DFT results

crystal  symmetry  system  experimental value  functional  remark  result
ZrTi5N6  C2/m  -3% biaxial strain in the (001) plane, other dimensions held  -  DFT-PBE  -  calculated band gap E$_g$ 0.00 eV
PbGe9  C2  -  -  PW91  -  Fermi-level density of states 0.358 states/eV per atom
MgZn$_3$O$_4$  Amm2  +2.25% uniaxial strain along [001], other dimensions held  Mg0.25Zn0.75O (alloy, wurtzite, P63mc): band gap 3.8 eV (film, 300 K, optical absorption)  GW (G0W0 from PBE)  -  calculated band gap E$_g$ 2.53 eV
orthorhombic GeS  Pnma  -0.5% biaxial strain in the (100) plane  unstrained GeS (orthorhombic layered alpha-GeS, Pnma): band gap 1.69 eV (0 K, optical absorption)  DFT (LDA)  -  calculated band gap E$_g$ 0.89 eV
Y$_3$Al$_2$GaO$_9$  P$\bar{3}$m1  -  -  DFT-PBE  -  mass density 5.592 g/cm^3; mean nearest-neighbour (NN) spacing 2.017 Å; unit-cell parameter a 5.307 Å; unit-cell edge length c 6.506 Å; mean distance between the yttrium site and the 12 closest atoms 2.655 Å
Pt$_2$CuAl  I$\bar{4}$m2  -  -  DFT-PBEsol  -  electronic density of states near the Fermi level (within about 0.2 eV) 0.374 states/eV per atom; mean carrier speed at the Fermi energy 6.584 10⁵ m/s; shear modulus (VRH average) 45.28 GPa; Hill-averaged Young's modulus 126.9 GPa; elastic constant C$_{11}$ 248.8 GPa; elastic constant C$_{12}$ 207.6 GPa
beta-HGaO2  Pmn21  -  HGaO2 (orthorhombic, Pnma): refractive index 1.84  DFT-PBEsol  -  frequency of the lowest Γ-point optical mode (negative values denote imaginary frequencies) 151.1 cm⁻¹; ε$_∞$ (isotropic average) 4.021; n$_{avg}$ (long-wavelength limit, mean over directions) 2.005
Cu2AsBr  P3m1, trigonal  -  -  PBE+D3(BJ)  -  mean atomic volume 20.2 A^3/atom
V$_5$B$_2$Si T2 phase  -  +2% uniaxial strain along [110]  -  RPBE  -  electronic density of states near the Fermi level (within about 0.4 eV) 0.457 states/eV per atom
Cd$_2$HgS$_3$  P3m1  -  -  Stillinger-Weber (force field)  without LO-TO splitting  maximum zone-center phonon frequency (no LO-TO splitting) 376 cm⁻¹
GaAlAsP  Pm  -1.5% uniaxial strain along [010]  -  DFT-PBE  -  directionally averaged hole effective mass (harmonic mean) 0.224 m_e
WMoSSe3  P3m1  +1% uniaxial strain along [11-20]  -  PBE+D3(BJ)  -  mean atomic volume 19.3 A^3/atom
W$_2$MoN$_3$  R3  -0.8% biaxial strain in the (0001) plane  -  PET-MAD-S 1.6 (machine-learned potential)  -  mean atomic volume 11.7 A^3/atom
β′-MgAg  -  +3% uniaxial strain along [110]  -  DFT-r2SCAN  -  frequency of the lowest Γ-point optical mode (negative values denote imaginary frequencies) 191.2 cm⁻¹
W$_2$S$_3$Se  -  sheet, +4% biaxial strain in its plane  -  PET-OMAD-S (machine-learned potential)  -  E$_{strained}$ − E$_{unstrained}$ 48.13 meV/atom; mean in-plane 2D stress (positive = tensile) 6.066 N/m
CdZnSe$_2$  R3m  on the lattice of MgZnSe2  unstrained CdZnSe2 (alloy, F-43m): band gap 2.1 eV (experimental value quoted from Adachi's 2009 compilation)  HSE06@PBE  -  calculated band gap E$_g$ 1.72 eV
Li3AuCl4  I4/mmm  -  -  DFT-PBE  -  mean atomic volume 19.2 A^3/atom
CoPdNi$_2$  C2/m  +2% uniaxial strain along [100]  -  EAM (force field)  -  mean atomic volume 12.2 A^3/atom
FeCl2  -  sheet  -  DFT-HSE06  -  largest local magnetic moment (spin contribution) 3.638 μ_B
FePTe$_3$  -  sheet, +2% uniaxial strain in its plane, at right angles to a shortest lattice vector  -  DFT (LDA)  -  E$_{strained}$ − E$_{unstrained}$ 3.094 meV/atom; uniaxial membrane stress (negative in compression) 1.298 N/m; electronic density of states near the Fermi level (within about 0.2 eV) 0.498 states/eV per atom
Fe$_2$OSe  Cmmm  -  -  DFT-PBEsol  -  net magnetic moment μ 0.00 μ_B/atom
4H-strontium manganite  -  +2.4% uniaxial strain along [1-100]  unstrained SrMnO3 (P63/mmc): volume 11.64 Å³/atom (diffraction)  CHGNet 0.3.0 (machine-learned potential)  not the ground state  mean atomic volume 12.4 A^3/atom
NbW$_3$S$_8$  P$\bar{6}$m2  -  -  GFN1-xTB (tight binding)  without LO-TO splitting  maximum zone-center phonon frequency (no LO-TO splitting) 446 cm⁻¹
TiNbN$_2$  R$\bar{3}$m  -  -  DFT (LDA)  -  electronic density of states near the Fermi level (within about 0.2 eV) 0.429 states/eV per atom; mean carrier speed at the Fermi energy 7.129 10⁵ m/s
InAlP$_2$  P3m1  -  -  DFT-PBEsol  without LO-TO splitting  maximum zone-center phonon frequency (no LO-TO splitting) 412 cm⁻¹
CuAlCr$_4$S$_8$  F$\bar{4}$3m  -0.75% biaxial strain in the (001) plane  -  DFT-PBE  -  mass density 3.756 g/cm^3; mean nearest-neighbour (NN) spacing 2.314 Å; shortest S–neighbor distance in the first coordination shell 2.290 Å; longest S bond length in the first coordination shell 2.455 Å; relative change in the (001) interplanar spacing 0.703 %
AgPd2Sn  R3m  -  -  DFT-PBEsol  -  mass density 11.10 g/cm^3; mean nearest-neighbour (NN) spacing 2.721 Å; unit-cell parameter a 4.518 Å; unit-cell edge length c 22.31 Å; average distance from the Pd site to the atoms in its nearest-neighbour shell 2.918 Å
Pt$_3$IrGe$_2$Si$_2$  Pm  +3% biaxial strain in the (010) plane, other dimensions held  -  DFT-PBEsol  -  mean nearest-neighbour (NN) spacing 2.463 Å; shortest Ir–neighbor distance in the first coordination shell 2.418 Å; longest Ir bond length in the first coordination shell 3.070 Å
cadmium selenide (CdSe)  Fm$\bar{3}$m  +3.6% uniaxial strain along [111]  -  PW91  -  mean carrier speed at the Fermi energy 4.291 10⁵ m/s; E$_{strained}$ − E$_{unstrained}$ 6.273 meV/atom; axial stress under uniaxial loading (tensile positive) 2.448 GPa
MgCdHg$_2$Te$_4$  Pmm2  -  -  HSE06@PBE  -  calculated minimum direct band gap 0.981 eV
Sr2NiGaF9  P21  -  -  DFT-r2SCAN  -  largest local magnetic moment (spin contribution) 1.760 μ_B
NiCuAl$_2$  P4/mmm  +3% biaxial strain in the (001) plane  -  PET-OMAD-S (machine-learned potential)  -  frequency of the lowest Γ-point optical mode (negative values denote imaginary frequencies) 147.9 cm⁻¹